We ran DFT-r2SCAN on Ti<sub>3</sub>Ta<sub>3</sub>Al<sub>2</sub>C<sub>4</sub> (P3m1) and found that its electronic density of states near the Fermi level (within about 0.4 eV) is 0.351 states/eV per atom.

We ran DFT (LDA) on Cd2NF (R-3m) and found that its electronic density of states near the Fermi level (within about 0.2 eV) is 0.166 states/eV per atom and its average v<sub>F</sub> is 2.473 10⁵ m/s.

When RuNiAl<sub>3</sub> (I4mm) is calculated with DFT-r2SCAN, the electronic density of states near the Fermi level (within about 0.4 eV) is 0.267 states/eV per atom.

When TiSiO4 (I41md) is calculated with DFT-PBEsol, the formation energy from the elements is -2.91 eV/atom.

We ran DFT-PBE on Ru<sub>3</sub>Rh<sub>4</sub> (C2/m) and found that its unit cell dimension a is 8.952 Å, its lattice parameter b is 2.699 Å, its lattice parameter c is 8.120 Å, its crystal density is 12.16 g/cm³, its mean distance to the closest neighbouring atom is 2.668 Å and its β (conventional cell) is 95.77 deg.

When Ti<sub>3</sub>IrSi<sub>4</sub> (Pm) is calculated with TPSS, the electronic density of states near the Fermi level (within about 0.4 eV) is 0.559 states/eV per atom.

We ran DFT (LDA) on AlNbN<sub>2</sub>Br<sub>2</sub> (Pm) (remark: doubtful: it includes the strain energy of another functional's geometry) and found that its formation energy from the elements is -1.14 eV/atom.

When a (001)-cut slab of TiAl<sub>4</sub> (approx. thickness: 10 Å, orientation: {310} (parent cubic basis), substitution: Ni for outermost Al) is calculated with DFT-PBE, the mean distance to the closest neighbouring atom is 2.521 Å, the thickness d from the bottommost to the topmost atom is 7.803 Å and the minimum distance d<sub>min</sub> from a substitution site to any atom in the rest of the slab is 2.430 Å.

When a free-standing 2D crystal of WSSe (Cm) (layer count 2) is calculated with r²SCAN+rVV10 (remark: doubtful), the electron affinity is 4.02 eV.

When a (001) slab of Cu<sub>3</sub>Al<sub>2</sub> (C2/m) (4.2 Å thin film) is calculated with DFT-PBE, the calculated E<sub>g</sub> is 0.00 eV. In experiments on bulk Cu3Al2 (δ), the band gap is 0 eV (metallic, no gap).

When a (001) slab of lautite (CuAsS) (8.1 Å thin film) is calculated with DFT-PBEsol, the calculated E<sub>g</sub> is 0.00 eV.

We ran DFT-PBEsol on NaScHgCd (P4mm) and found that its formation energy from the elements is -0.24 eV/atom.

When a (11-20) slab of ordered CdS<sub>0.5</sub>Se<sub>0.5</sub> (R3m) (4.2 Å thin film) is calculated with HSE06@PBE, the electron affinity is 3.55 eV.

We ran LAK on a (010) slab of ordered Sn<sub>0.5</sub>Ge<sub>0.5</sub>Te (Cm) (4.3 Å thin film) and found that its ionization potential is 4.27 eV.

We ran DFT-PBE on rutile VO<sub>2</sub> and found that its net spin moment is 0.33 μ_B/atom.

When a (11-20) slab of TiNbC<sub>2</sub> (R-3m) (6.2 Å thin film) is calculated with PET-OMAD-S (machine-learned potential), the E<sub>surf</sub> is 3.63 J m⁻².

When Nb6PbSi (Pm-3) is calculated with PET-OMat-S (machine-learned potential) (remark: doubtful: the cell and its end members may not have kept one structure), the enthalpy of mixing ΔH<sub>mix</sub> from the Pm-3n end members Nb<sub>3</sub>Si and Nb<sub>3</sub>Pb is 28.06 meV atom⁻¹.

When a (10-10) slab of Au<sub>2</sub>CuSn<sub>3</sub> (P-3m1) (7.4 Å thin film) is calculated with DFT-PBE (remark: doubtful: it includes the strain energy of another functional's geometry), the E<sub>surf</sub> is 0.69 J m⁻².

We ran DFT-PBEsol on neutral v<sub>As</sub> (site 2 of 2) in CoAs<sub>2</sub> (P-1) (36-atom host supercell, Co-rich regime) and found that its E<sub>form</sub> is 2.43 eV.

We ran r²SCAN+D3(BJ) on a sheet of ScHO2 (Cmc21) (1 layer) and found that its thickness d from the bottommost to the topmost atom is 6.291 Å, its unit cell dimension a is 3.266 Å and its lattice parameter b is 4.003 Å.

We ran HSE06@PBE on the (010) surface of InAl3As4 (Cm) (8.2 Å film) and found that its ionization potential is 5.65 eV.

We ran DFT-PBE on In2Ga3As5 (R3m) (remark: doubtful: it includes the strain energy of another functional's geometry) and found that its formation energy from the elements is -0.27 eV/atom.

When rock-salt YN (Fm-3m) is calculated with WC, the longitudinal sound speed in the polycrystalline material is 7.570 km s⁻¹, the transverse acoustic velocity v<sub>T</sub> in polycrystalline form is 4.625 km s⁻¹ and the Debye temperature from elastic wave velocities is 625.5 K.

We ran PBE+D3(BJ) on HfTaSn<sub>2</sub>S<sub>8</sub> (P2/m) and found that its atomic volume is 21.8 Å³/atom.

When Bi<sub>Ta</sub> in TaTe<sub>4</sub> (C2/c) (1 out of 6) is calculated with PW91 (remark: doubtful: it includes the strain energy of another functional's geometry), the substitutional energy is 1.93 eV.

We ran optB88-vdW on a (100) slab of AgIn (C2/m) (7.2 Å thin film) (remark: doubtful: it includes the strain energy of another functional's geometry) and found that its E<sub>surf</sub> is 0.56 J m⁻².

When As<sub>Si</sub> (site 1 of 2) in tr6-CaSi<sub>2</sub> (1 out of 16) is calculated with WC (remark: doubtful: it includes the strain energy of another functional's geometry), the substitutional energy is 0.21 eV.

When AlIn (P4/mmm) is calculated with PBE+D3(BJ), the electronic density of states near the Fermi level (within about 0.4 eV) is 0.430 states/eV per atom, the free-carrier plasma energy averaged over all directions is 11.88 eV, the Drude ħω_p (ab-plane component) is 11.44 eV, the c-axis Drude plasma frequency is 12.72 eV, the orientationally averaged ρλ figure of merit is 5.699 10⁻¹⁶ Ω m² and the ρ<sub>0λ</sub> within the basal plane is 6.076 10⁻¹⁶ Ω m².

When Cd<sub>2</sub>HgSTe<sub>2</sub> (Imm2) is calculated with PET-OMat-S+D3(BJ) (machine-learned potential), the formation energy from the elements is -0.31 eV/atom.

When a (001) slab of YNbO<sub>4</sub> (P2/c) (10.5 Å thin film) is calculated with HSE06@PBE, the calculated E<sub>g</sub> is 5.53 eV. In experiments on bulk YNbO4 (C2/c), the band gap is 4.4 eV (transmittance).

We ran SevenNet-l3i5 (machine-learned potential) on a (0001) slab of InCu<sub>3</sub>O<sub>2</sub> (R-3m) (9.8 Å thin film) and found that its E<sub>surf</sub> is 0.19 J m⁻².

When a free-standing 2D crystal of ordered MoSe<sub>0.5</sub>S<sub>1.5</sub> (Cm) (1L) is calculated with PET-OMat-S+D3(BJ) (machine-learned potential), the cleavage energy is 0.50 J m⁻².